First-principles data

Experimentally, NaBF4 (Cmcm) has a volume of 12.11 Å³/atom (diffraction).
Task: estimate the PBE result for cubic NaBF4 [F-43m].
Answer: volume 16.3 Å³/atom

Q: What does PBE give for cubic CoBe [Pm-3m] (spin polarization neglected)?
A: The formation energy is -0.29 eV/atom.

Q: What does PBE give for Rb2KNaO2 [Ibam]?
A: The density is 3.39 g/cm³, the energy above competing phases is 22 meV/atom and the cohesive energy is 2.60 eV/atom.

Q: What does r²SCAN+U give for rhombohedral NdCu3FeTi3O12 [R-3]?
A: The formation energy is -2.44 eV/atom.

Task: estimate the r2SCAN result for LaPtAs2 [Pnma].
Answer: net magnetic moment 0.00 μB/atom

Task: estimate the r2SCAN result for cubic Cu6CrO8Cl [Fm-3m].
Answer: calculated band gap 0.00 eV

Task: estimate the PBE result for orthorhombic CsTlTe [Pnma].
Answer: net magnetic moment 0.00 μB/atom

Q: What does r²SCAN+rVV10 give for NiPS3 [C2/m]?
A: The volume is 18.5 Å³/atom.